- Sn2AsBr (Amm2), at 1 GPa: rVV10 (remark: doubtful) density of states within about 0.2 eV of the Fermi level 0.141 states/eV per atom
- Al4SbAs3 (Pmm2): GFN1-xTB (tight binding) volume 22.5 Å³/atom
- GaAl5P3As3 (P3m1): GFN1-xTB (tight binding) (remark: without LO-TO splitting) top optical phonon 431 cm-1
- Mg3CoF8 (Cmmm): PBEsol longest distance from F to its first shell of neighbours 2.044 Å
- TiNiAl2 (Pmn21): PBEsol energy of formation -0.44 eV/atom
- MgHfHg6 (P-6m2), -2.25% uniaxial strain along [0001]: PET-MAD-S 1.6 (machine-learned potential) volume 21.5 Å³/atom
- W2MoS5Se (Cm), +1% uniaxial strain along [010]: PBE mean electron mass 0.60 m_e
- SnGe3SSe3 (Pmm2), at 4 GPa: PET-OMat-S (machine-learned potential) volume 22.2 Å³/atom
- Li2TaAsO6 (R3): PBEsol mean electron mass 0.73 m_e
- RuZrMo4N6 (P3m1), -2% uniaxial strain along [1-100]: PBE volume 10.3 Å³/atom
- Ti (Fm-3m): MACE-MPA-0 (machine-learned potential) volume 17.4 Å³/atom; vs experiment: Ti (P63/mmc): volume 17.64 Å³/atom (diffraction)
- HfTiO4 (P21): SCAN (remark: doubtful) mean electron mass 2.50 m_e